First-principles data

Calculations on L12-ordered PtFe3 ((111) plane strained biaxially by +3%, remaining dimensions unchanged) with MACE-MPA-0 (machine-learned potential) (remark: without LO-TO splitting) yield a highest optical phonon frequency at Γ of 202 cm⁻¹.

With r²SCAN, we obtain for AuK4I2Cl (P2/m) a static dielectric constant κ of 5.4.

With BEEF-vdW, we obtain for GaInZnS4 (I-4) (remark: without LO-TO splitting) a highest optical phonon frequency at Γ of 338 cm⁻¹.

Calculations on In2ZnLaMg (I-4m2) with r²SCAN yield a D(E) averaged from about 0.2 eV below to about 0.2 eV above EF of 0.274 states/eV per atom, a Drude ħω_p (rms average over x, y and z) of 3.722 eV, an unscreened plasma energy in the basal plane of 4.081 eV, a c-axis unscreened plasma energy of 2.872 eV, a mean ρ0 × λ over crystal directions of 26.51 10⁻¹⁶ Ω m² and a basal-plane ρλ of 23.84 10⁻¹⁶ Ω m².

With GGA-PBEsol, we obtain for MgPd2Sc3 (P4/mmm) a ρ0λ along c of 26.45 10⁻¹⁶ Ω m².

With HSE06+D3, we obtain for bcc SF6 (Im-3m) (at 4 GPa) a lowest ω_opt(Γ) (< 0 if imaginary) of -73.85 cm⁻¹.

With GGA-PBEsol, we obtain for Al3GaSc2N6 (P3m1) a lowest ω_opt(Γ) (< 0 if imaginary) of 102.2 cm⁻¹, an average ε∞ of 7.548, a lattice thermal conductivity (κxx + κyy + κzz)/3 at 300 K of 11.62 W/(m·K), a phonon thermal conductivity κph in the plane normal to c at 300 K of 13.46 W/(m·K), a mean κ_lat of the monoisotopic crystal at T = 300 K of 11.66 W/(m·K) and a mean long-wavelength refractive index of 2.747.

Measurements on unstrained CoPtO2 (delafossite, R-3m) find a highest zone-centre phonon of 728 cm⁻¹ (A1g, highest of Raman-active modes only, Raman scattering). Calculations on CoPtO2 (R-3m) ((0001) plane strained biaxially by +2.4%) with vdW-DF-C09 (remark: without LO-TO splitting) yield a highest optical phonon frequency at Γ of 708 cm⁻¹.

Calculations on Ga5PAs3Sb (R3m) with r²SCAN yield an E_f of -0.39 eV atom⁻¹.

With r²SCAN+rVV10, we obtain for CuNiRhHf (Pmmm) an average volume per atom of 13.7 Å³ per atom.

Calculations on Al5Pt (P-3m1) with HSE (remark: doubtful: it includes the strain energy of another functional's geometry) yield an E_f of -0.32 eV atom⁻¹.

With HSE, we obtain for AgMnO2 (C2/m) (remark: not the ground state) a lowest ω_opt(Γ) (< 0 if imaginary) of 82.30 cm⁻¹.

With r²SCANh, we obtain for Ca2STe (R3m) a calculated smallest valence-to-conduction band gap at the same k-point of 3.294 eV.

With MACE-MPA-0 (machine-learned potential), we obtain for Zn3Mg3S2Se4 (Cm) (remark: without LO-TO splitting) a highest optical phonon frequency at Γ of 324 cm⁻¹.

With GGA-PBEsol, we obtain for NbAlO4 (P2/c) a bulk modulus B of 211 GPa.

Calculations on AlCoIrZr (F-43m) ((001) plane strained biaxially by +2.4%, remaining dimensions unchanged) with PBEsol+DMFT yield a largest long-lived d-shell local moment in the paramagnetic state of 0.834 μB, a maximum equal-time d-shell moment of 1.570 μB and a QP mass enhancement of 2.632.

Calculations on SnCdSiO5 (C2/c) (uniaxial strain ε = -2.4% along [001]) with r²SCAN yield an E_strain of 4.204 meV per atom and an axial stress under uniaxial loading (tensile positive) of -4.660 GPa.

With PET-OMat-S (machine-learned potential), we obtain for Hf2CN4 (P-3m1) an E_f of -1.21 eV atom⁻¹.

As measured, V3Ba2O9 (P21) has a volume of 14.70 Å³/atom (diffraction). Calculations on V3Ba2O9 (P2_1) with PET-OMat-S (machine-learned potential) yield an average volume per atom of 15.9 Å³ per atom.

Calculations on Hf3TaN3 (R3m) with SevenNet-0 (machine-learned potential) (remark: without LO-TO splitting) yield a highest optical phonon frequency at Γ of 501 cm⁻¹.

With LDA, we obtain for RbCs3Te2 (P-4m2) ((001) plane strained biaxially by -1.5%) an average volume per atom of 51.5 Å³ per atom.

In the lab, HfS2 (P-3m1) shows a band gap of 1.96 eV (n-type). With GW (G₀W₀@HSE06), we obtain for 1T-HfS2 a calculated bandgap of 2.15 eV.

With r²SCAN, we obtain for PbIn2Br2I2 (C2/m) ((100) plane strained biaxially by +1.6%) an average volume per atom of 39.7 Å³ per atom.

With vdW-DF, we obtain for CuO (P4_2/mmc) (fixed AgO cell) a D(E) averaged from about 0.2 eV below to about 0.2 eV above EF of 0.693 states/eV per atom and a Fermi-surface average of vF of 2.528 10⁵ m/s.